{"formula": "GaAs", "xc": "PET-OMat-S (machine-learned potential)", "remark": "without LO-TO splitting", "maximum zone-center phonon frequency (no LO-TO splitting) [cm⁻¹]": 252, "experiment": "highest zone-centre phonon = 268.2 cm⁻¹ (far-infrared ellipsometry)"}
{"formula": "Nb6SiAs", "sg": "Pm-3", "case": "on the lattice of V6SiAs", "xc": "DFT (PBE)", "density of states within about 0.2 eV of the Fermi energy [states/eV per atom]": 0.803}
{"formula": "BaBF4I", "sg": "F-43m", "case": "on the lattice of SrBF4I", "xc": "PET-MAD-S 1.6 (machine-learned potential)", "lowest Γ-point phonon frequency excluding acoustic modes (imaginary reported as negative) [cm⁻¹]": 65.07}
{"formula": "NaBiHf₂O₆", "sg": "R3, #146", "xc": "r2SCAN meta-GGA", "me* [m0]": 0.58}
{"formula": "hexagonal La2O3", "sg": "P-3m1", "xc": "HSE06@PBE", "calculated bandgap energy [eV]": 5.72, "experiment": "band gap = 5.4 eV"}
{"formula": "ZnSn₃O₄", "sg": "P4mm, #99", "xc": "rev-vdW-DF2", "me* [m0]": 0.57}
{"formula": "TiPtSi", "sg": "F-43m", "xc": "rVV10", "formation enthalpy [eV per atom]": -0.85}
{"formula": "wurtzite InN", "sg": "P63mc", "xc": "DFT (PBEsol)", "formation enthalpy [eV per atom]": -0.02, "experiment": "formation enthalpy = -4.8 kcal/mol (298 K)"}
{"formula": "Li₄MnCo₃O₈", "sg": "R3̄m, #166", "case": "-1% biaxial strain in the (0001) plane", "xc": "DFT (PBE)", "strain component in the direction normal to (0001) [%]": 0.592}
{"formula": "VWS₂Se₂", "sg": "P3m1, #156", "case": "on the lattice of NbWS2Se2", "xc": "rev-vdW-DF2", "total magnetic moment per atom [μB/atom]": 0.13}
{"formula": "Ir₂TlPb₂", "sg": "P3̄m1, #164", "xc": "DFT (PBEsol)", "remark": "without LO-TO splitting", "maximum zone-center phonon frequency (no LO-TO splitting) [cm⁻¹]": 148}
{"formula": "W₂MoCrC₄", "sg": "Pmm2, #25", "case": "Pmm2 order with 22% unlike pairs", "xc": "PET-OMat-S (machine-learned potential)", "cell volume per atom [Å^3/atom]": 10.0}
{"formula": "Ga", "sg": "I4̄3d, #220", "case": "+1% biaxial strain in the (111) plane", "xc": "r2SCAN meta-GGA", "density of states within about 0.2 eV of the Fermi energy [states/eV per atom]": 0.370, "strain-induced change in total energy [meV atom⁻¹]": -0.108, "average in-plane stress (tensile positive) [GPa]": 0.369}
{"formula": "Cr₄NbN₅", "sg": "Immm, #71", "case": "on the lattice of Ti4NbN5", "xc": "r2SCAN+rVV10", "calculated bandgap energy [eV]": 0.00}
{"formula": "Rh₅Ni₃", "sg": "Cmm2, #35", "xc": "DFT (PBE)", "total magnetic moment per atom [μB/atom]": 0.25}
{"formula": "GeSiO4", "sg": "Imm2", "xc": "DFT (PBEsol)", "calculated smallest direct gap [eV]": 3.864}
{"formula": "La₃Mn₂Co₇Ga₆", "sg": "Cmmm, #65", "xc": "DFT (PBE)", "calculated band gap on the k-point mesh, which may exceed the true gap (0 if below 0.1 eV) [eV]": 0.00}
{"formula": "Y4MnFe3Si4", "sg": "P-4m2", "xc": "DFT (PBE)", "density of states within about 0.4 eV of the Fermi energy [states/eV per atom]": 0.967, "near-EF spin polarization [%]": -17.85, "highest spin magnetic moment among all atomic sites [μ_B]": 2.592}
{"formula": "Mg₂SnSiN₄", "sg": "I4̄, #82", "xc": "r2SCAN meta-GGA", "bulk elastic modulus [GPa]": 158}
{"formula": "NbTiCN", "sg": "P3m1, #156", "xc": "DFT (PBEsol)", "calculated bandgap energy [eV]": 0.00}
{"formula": "CuSe₂NbO₇", "sg": "Cmcm, #63", "xc": "r2SCAN+D3(BJ)", "theoretical density [g cm⁻³]": 4.895, "mean nearest-neighbor separation [Å]": 1.800, "a [Å]": 10.82, "unit-cell edge length b [Å]": 7.437, "cell parameter along the c axis [Å]": 7.186, "Cu-site bond length averaged over the 4 nearest neighbours [Å]": 2.236}
{"formula": "CuPt-ordered InAs₀.₅Sb₀.₅", "xc": "DFT (PBE)", "remark": "doubtful: it includes the strain energy of another functional's geometry", "formation enthalpy [eV per atom]": -0.16}
{"formula": "YBi2Pb", "sg": "P4/mmm", "xc": "BLYP", "remark": "doubtful: it relaxed to a cell whose proportions differ from the given one's by over 8%", "cell volume per atom [Å^3/atom]": 32.9}
{"formula": "YMn₂Sb₂", "sg": "P3̄m1, #164", "xc": "revPBE", "total magnetic moment per atom [μB/atom]": 0.00}